Calculated properties

formula	space group	case	method	remark	result	observed
Li5SbO	F-43m	-	DFT-PBEsol	-	lowest q = 0 optical phonon frequency ν_opt (minus sign if imaginary) -72.50 1/cm	-
Pt2NiCu3	Cm	-3% biaxial strain in the (001) plane	DFT-PBEsol	-	longest Ni bond length in the first coordination shell 3.016 angstrom; (001) out-of-plane strain 2.585 %	-
wurtzite SiGe	-	-	DFT-HSE06	-	calculated bandgap 1.0 eV	Si0.5Ge0.5 (alloy, amorphous): optical gap = 1.43 eV (film, hydrogenated a-Si,Ge:H, about 50 at.% Ge, magnetron sputtered, Tauc plot)
Ni2SrS3O9	P2_1	-	PBE+U	-	cell parameter a 8.527 angstrom; b lattice parameter 5.062 angstrom; unit-cell parameter c 10.40 angstrom; cell angle beta (conventional cell) 109.3 degrees	-
NiIrRu2	P-6m2	-	PET-OMat-S (machine-learned potential)	-	lowest q = 0 optical phonon frequency ν_opt (minus sign if imaginary) 122.5 1/cm	-
In6PAs4Sb	P3m1	+2.4% [0001] uniaxial strain	DFT-PBE	-	mean ε_trans -0.512 %	-
GaIn3Te2Se2	F222	under 1.5 GPa pressure	DFT-PBEsol	-	calculated bandgap 0.0 eV	-
Nb2CGe	P6_3/mmc	at the lattice parameters of Nb2CIn	DFT-PBEsol	-	DOS near E_F (about ±0.2 eV) 0.517 states/eV per atom	-
GaAlSeS	P3m1	-	MACE-MPA-0+D3(BJ) (machine-learned potential)	-	arithmetic mean of the Voigt and Reuss shear moduli 22.24 GPa; E_Hill 54.61 GPa; C11 101.6 GPa; C12 32.96 GPa; C13 11.80 GPa; C33 34.55 GPa	-
NbInO4	P2/c	-	HSE06@PBE	-	calculated bandgap 5.2 eV	-
In6P2As3Sb	P3m1	(0001) plane strained biaxially by +1%	DFT-r2SCAN	-	DOS near E_F (about ±0.4 eV) 0.423 states/eV per atom; energy relative to the unstrained structure 1.453 meV/atom; mean biaxial stress (tension positive) 1.029 GPa	-
hexagonal TiBaO3	P6_3/mmc	-	DFT-PBEsol	-	calculated bandgap 1.7 eV	TiBaO3 (P4mm): band gap = 3.3 eV (n-type)
GeSiN2O	Cc	+3% biaxial strain in the (010) plane	HSE06@PBE	-	calculated minimum direct band gap 4.837 eV	-
eulytine (Bi4Si3O12)	-	-	r²SCAN0	-	calculated bandgap 6.3 eV	optical gap = 4.35 eV (single crystal, transmission cut-off wavelength)
AlScN2	P3m1	-	DFT-PBE	doubtful	directionally averaged hole effective mass (harmonic mean) 7.358 mₑ	-
Ga4Se3S	P3m1	+3.6% shear strain between [11-20] and [0001]	PBE+D3(BJ)	-	calculated minimum direct band gap 0.903 eV	-
Cu2Mg	I4/mmm	+3% [100] uniaxial strain	PBE+D3(BJ)	-	DOS near E_F (about ±0.2 eV) 0.306 states/eV per atom; mean magnitude of the group velocity on the Fermi surface 10.65 10⁵ m/s; longitudinal stress in uniaxial tension (+) or compression (−) -0.435 GPa	-
zincblende SnGe	-	-	r²SCAN+rVV10	-	mean atomic volume 29 Å^3/atom	-
AlNi	C2/m	(010) plane strained biaxially by +1%	SCAN	-	DOS near E_F (about ±0.2 eV) 0.498 states/eV per atom	-
ZrHfGe2	P4/mmm	-	SevenNet-0 (machine-learned potential)	-	C44 12.34 GPa; ν_VRH 0.367; polycrystalline longitudinal sound velocity 4.183 km s⁻¹; aggregate shear-wave velocity V_S 1.917 km s⁻¹; elastic Debye temperature θ_D 235.2 K	-
SnSSe	-	sheet, +1.5% uniaxial strain in its plane, at right angles to a shortest lattice vector	PBEsol+D3(BJ)	doubtful	electron affinity (EA) 5.6 eV	-
Ge3Si3N8	Cc	+0.75% biaxial strain in the (001) plane	DFT-r2SCAN	-	electron effective mass 0.36 mₑ	-
Mo4SSe7	P3m1	(0001) plane strained biaxially by -1.6%	HSE06@PBE	-	calculated minimum direct band gap 1.796 eV	-
Sr2TiSnO6	P4/mmm	+2.25% shear strain between [001] and [100]	DFT-PBEsol	-	energy relative to the unstrained structure 1.908 meV/atom; tangential stress 2.158 GPa	-
Pb4SSeTe2	Pm	-	rVV10	-	mean atomic volume 33 Å^3/atom	-
PbSb2O6-type SrSb2O6	P-31m	-	DFT-HSE06	-	calculated bandgap 4.7 eV	band gap = 5.0 eV (powder, optical)
Ag3Sb	P-6m2	(0001) plane strained biaxially by +2%	PET-MAD-S 1.6 (machine-learned potential)	-	mean atomic volume 20 Å^3/atom	unstrained Ag3Sb (Pmm2): volume = 18.69 Å³/atom (diffraction)
NiCoLa2	R3m	-	CHGNet 0.3.0 (machine-learned potential)	doubtful: it relaxed to a cell whose proportions differ from the given one's by over 8%	mean atomic volume 25 Å^3/atom	-
NaCuO	I4/mmm	-	DFT-PBE	-	cell parameter a 8.903 angstrom; unit-cell parameter c 4.746 angstrom; density ρ 3.621 g/cm³; mean NN distance 2.031 angstrom; distance from copper to the closest atom in its first coordination shell 1.851 angstrom; longest Cu bond length in the first coordination shell 1.851 angstrom	a = 8.861, c = 4.666 Å (diffraction)
NiIr2CoSi4	Pm	under 8 GPa pressure	DFT-PBE	-	calculated bandgap 0.0 eV	-
CrMg2SO8	Amm2	-	DFT-PBEsol	doubtful	electron effective mass 2.68 mₑ	-
LuOH	Fddd	under 9 GPa pressure	AM05	-	calculated bandgap 1.8 eV	-